DFT results

formula  symmetry  method  volume [Å³/atom]  experimental value
Na4CuAuBi2  C2/m  r²SCAN+rVV10  25.4  -
Cs2ZrF6  Pnnm, No. 58  r²SCAN  19.8  Cs2ZrF6 (P-3m1): volume = 19.81 Å³/atom (diffraction)
NiPt2Zn  P4/mmm, No. 123  r²SCAN  13.6  -
Tl2ZnSnSe4  P4_2/mcm, No. 132  r²SCAN+rVV10  27.1  -
NdMg7  Fm-3m, No. 225  GGA-PBE  25.6  -
Ba4YMn3O12  R-3m, No. 166  r²SCAN+U  13.9  -
Sr3GeO  Pnma, No. 62  r²SCAN+rVV10  25.4  volume = 25.73 Å³/atom (diffraction)
CsAu3Te2  P-3m1, No. 164  r²SCAN+rVV10  33.3  -
CsPdBr3  Pm-3m, No. 221  r²SCAN+rVV10  28.7  -
NaMnO2  P21/c  r²SCAN+U  10.6  NaMnO2 (C2/m): volume = 10.70 Å³/atom (diffraction)
WOsB8  Pmma, No. 51  GGA-PBE  8.2  -
U2Ru3Si  R-3m, No. 166  GGA-PBE  16.6  -
Ca2HgO3  Amm2, No. 38  r²SCAN  15.2  -
SrSnO3  R-3, No. 148  r²SCANh  14.6  SrSnO3 (Pnma): volume = 13.13 Å³/atom (diffraction)
MoSi  P2_13, No. 198  r²SCAN  14.3  -
NaW2O6  Cmcm, No. 63  r²SCAN+U  12.5  -